- GeSiO4 in C2221: PBEsol volume 15 Å³ per atom
- Al5Ga3Te2Se3S3 in P3m1: PBE+D3(BJ) volume 25 Å³ per atom
- CsFe2As2 in I4/mmm: PBEsol volume 21 Å³ per atom
- Ga6NP2As3 in Cm: GFN1-xTB (tight binding) volume 21 Å³ per atom
- InAlAsBi in R3m: PBE volume 31 Å³ per atom
- In2ScGaO6 in R3: PBE volume 12 Å³ per atom
- bismuth oxytelluride in C2/m: r2SCAN+D4 volume 20 Å³ per atom
- Sc2In2AlN5 in Imm2: PBEsol volume 11 Å³ per atom
- Hf2SSe3 in P-3m1: r2SCAN+D3(BJ) volume 24 Å³ per atom
- Sn5Si3 in P-43m: r²SCAN volume 29 Å³ per atom
- CuAlHf2O6 in R3: PBE volume 11 Å³ per atom
- GdFe2Sb2 in I4/mmm: PBE volume 21 Å³ per atom
- In4AsP2Sb in I-42m: MACE-MPA-0 (machine-learned potential) volume 30 Å³ per atom
- Be2Br3Cl in Cm: PBEsol+D3 volume 24 Å³ per atom
- aluminum: PET-MAD-S 1.6 (machine-learned potential) volume 16 Å³ per atom [measured: volume = 16.41 Å³/atom (diffraction)]
- palladium: PW91 volume 15 Å³ per atom [measured: volume = 14.71 Å³/atom (diffraction)]